AgCu3O2 (space group R-3m) was studied in GW (G0W0 from PBE), where its theoretical band gap equals 1.4 eV.
Within PBE, GeTiO4 (space group P-421m) (+0.8% biaxial strain in the (001) plane) is found to have a volume of 10 Å³/atom.
Within PBEsol, LiGaO2 (space group I4_1/amd) is found to have a volume of 9 Å³/atom. In experiments on LiGaO2 (Pna21), the volume is 10.75 Å³/atom (diffraction).
A 2D slab of InSb was studied in LDA (VWN) (remark: doubtful), where its density of states within about 0.2 eV of the Fermi level equals 0.493 states/eV per atom.
Within optB88-vdW, Pb2ZnSeTe2 (space group P3m1) (remark: doubtful: it includes the strain energy of another functional's geometry) is found to have a formation energy of -0.4 eV/atom.
Ti3Nb3SnSb (space group R3) was studied in PET-OMat-S (machine-learned potential), where its elastic constant C44 equals 45.00 GPa, its Poisson's ratio (Hill average) equals 0.374, its longitudinal speed of sound in a polycrystal equals 4.872 km/s, its transverse speed of sound in a polycrystal equals 2.187 km/s and its elastic Debye temperature equals 278.2 K.
Ti4NiP (space group P4/mcc) (+1.5% biaxial strain in the (100) plane, other dimensions held) was studied in PET-OMat-S (machine-learned potential), where its energy relative to the unstrained cell equals 6.063 meV/atom and its mean in-plane stress, positive in tension equals 4.285 GPa.
trigonal Se (-2% (0001) biaxial strain) was studied in HSE06@PBE, where its theoretical band gap equals 0.8 eV. In experiments on unstrained Se (hexagonal selenium, P3121), the band gap is 1.8 eV (quoted experimental value).
Within PBEsol, a sheet of CdZn3O4 is found to have a mean distance to the nearest neighbour of 1.980 Å, a height between the outermost atoms of 1.249 Å, a lattice constant a of 4.084 Å, a lattice constant b of 7.564 Å and a mean distance from the Zn site to its 4 nearest neighbours of 2.027 Å.
Within PBE, GeSSe (space group Cc) (remark: doubtful: it includes the strain energy of another functional's geometry) is found to have an energy relative to the I212121 order of -0.881 meV/atom.
In3Ga2AlN6 (space group Cm) ([001] axis strained uniaxially by -1%) was studied in GFN1-xTB (tight binding), where its volume equals 15 Å³/atom.
Within PBEsol, Fe3Pt (space group P-4m2) is found to have a volume of 12 Å³/atom. In experiments on Fe3Pt (Pm-3m), the volume is 12.97 Å³/atom (diffraction).